DFT results

Q: What does MACE-MPA-0 (machine-learned potential) give for Li2CuAsS4 [I-42m]?
A: The cell volume per atom is 20 A^3/atom.

Q: What does PBEsol give for Mg4NiRh [Cmmm]?
A: The cell volume per atom is 17 A^3/atom.

Task: estimate the PBEsol result for A15 Ti3Ir.
Answer: cell volume per atom 15 A^3/atom
Experimentally, it has a volume of 15.64 Å³/atom (diffraction).

Q: What does rVV10 give for RhPdZnAl [P4mm] (uniaxially strained by +1.5% along [110])?
A: The cell volume per atom is 14 A^3/atom.